Calculated properties

Q: What does PBE+D3(BJ) give for a sheet of WTe2 in Pmn21 (3 layers)?
A: The E_vac − EF is 4.34 eV.
In experiments on WTe2 (Pmn21), the work function is 4.9 eV ((001) face, laser ARPES).

Task: estimate the PBE+D3(BJ) result for a nanosheet of Hf2ZrS6 in C2/m (1 layer).
Answer: IP 6.35 eV

Q: What does DFT (PBEsol) give for ordered CdS0.5Se0.5 (11-20) in R-3m (3.9 Å film)?
A: The calculated lowest direct bandgap is 0.951 eV.

Q: What does DFT-LDA give for α-quartz GeO2 in P3221 (remark: doubtful: it includes the strain energy of another functional's geometry)?
A: The E_form is -1.84 eV per atom.
Experiment gives it a formation enthalpy of -132.6 kcal/mol (hexagonal).

Task: estimate the rev-vdW-DF2 result for a neutral In vacancy (site 6 of 6) in In6P5Sb in P1 (36-atom cell, from the pure elements) (remark: doubtful: it includes the strain energy of another functional's geometry).
Answer: formation enthalpy 2.99 eV

Task: estimate the HSE06 hybrid DFT result for an As-for-Se substitution in wurtzite ZnSe (under +2% of biaxial strain in the (0001) plane, 1 in 18) (remark: doubtful).
Answer: total spin moment per cell 1 μ_B

Q: What does DFT (PBEsol) give for orthorhombic Ca2Si?
A: The lattice parameter a is 7.458 Å, the unit-cell parameter b is 4.783 Å and the cell length c is 8.936 Å.
Experiment gives it a = 7.691, b = 4.817, c = 9.048 Å (powder, diffraction, on the paper's own axes).

Task: estimate the r2SCAN+rVV10 result for a sheet of Y2Bi2Se3Te3 in Cm (1 layer) (remark: doubtful: it includes the strain energy of another functional's geometry).
Answer: E_form -1.10 eV per atom

Task: estimate the DFT (PBE) result for a neutral Ta vacancy in TiTa2Ge2Si4 in C2 (27-atom cell, from the pure elements).
Answer: formation enthalpy 3.30 eV

Task: estimate the DFT (PBE) result for a (110) slab of MgPd (about 9 Å thick).
Answer: E_vac − EF 4.05 eV

Q: What does DFT (PBE) give for CuInSSe (010) in Cc (8.1 Å film)?
A: The calculated E_gap is 0.65 eV.
Experimentally, bulk CuInSSe (alloy, I-42d) has a band gap of 1.2 eV.

Task: estimate the DFT (PBEsol) result for SiGe2N4 in P21/m.
Answer: shortest interatomic contact 1.731 Å

Q: What does rVV10 give for a sheet of W2CrMoO12 in Cm (2 layers) (remark: doubtful)?
A: The average nearest-neighbor distance is 1.749 Å, the thickness between the outermost atoms is 13.62 Å and the average interlayer spacing is 7.222 Å.

Task: estimate the rev-vdW-DF2 result for a neutral Li interstitial in alpha-PbO in P4/nmm (32-atom cell).
Answer: maximum displacement of a host atom from its unrelaxed position 0.245 Å

Task: estimate the DFT (PBE) result for ordered Cd0.75Zn0.25Se0.5Te0.5 (010) in Cm (8.9 Å film).
Answer: surface energy per unit area 0.19 J/m²

Q: What does DFT (PBE) give for Si substituting for Hf in HfZrO4 in P-4m2 (1 in 4)?
A: The lattice parameter a is 3.611 Å, the cell length c is 5.094 Å, the doped-site bond distance d_avg, averaged over the 4 nearest neighbours is 1.705 Å and the relative change in volume per atom is -2.774 %.

Task: estimate the optB86b-vdW result for a neutral O vacancy in alpha-SnO in P4/nmm (under +0.5% of biaxial strain in the (001) plane, 32-atom cell).
Answer: density of states within about 0.4 eV of the Fermi energy 0.051 states/eV per atom

Q: What does DFT (PBE) give for WP (11-20) in P-6m2 (11.2 Å film)?
A: The E_vac − EF is 4.49 eV.

Q: What does DFT (PBE) give for L12 MnNi3 (111) in Pm-3m (6.1 Å film)?
A: The density of states within about 0.2 eV of the Fermi energy is 1.213 states/eV per atom, the spin polarisation near the Fermi level is -36.75 % and the largest on-site spin moment is 3.544 μ_B.

Q: What does DFT (PBEsol) give for MnP-type PdSi (001) in Pnma (9.1 Å film)?
A: The average nearest-neighbor distance is 2.416 Å, the height difference between the highest and lowest nuclei in the film is 7.995 Å and the shortest interatomic contact is 2.398 Å.

Task: estimate the MACE-MPA-0 (machine-learned potential) result for Ir2Se3 (010) in Pbcn (9.5 Å film).
Answer: surface energy per unit area 0.63 J/m²

Task: estimate the PBE+D3(BJ) result for SbI3Cl8 in P-1.
Answer: calculated E_gap 0.92 eV

Task: estimate the DFT-LDA result for SnP in I4mm (remark: doubtful: it includes the strain energy of another functional's geometry).
Answer: E_form -0.07 eV per atom

Q: What does DFT-LDA give for a neutral Te vacancy (site 1 of 3) in ordered Sn0.2Ge0.8Se0.4Te0.6 in Cm (30-atom cell)?
A: The calculated widest band gap in the vicinity of the Fermi level is 0.324 eV and the calculated gap between the highest occupied and lowest unoccupied levels is 0.324 eV.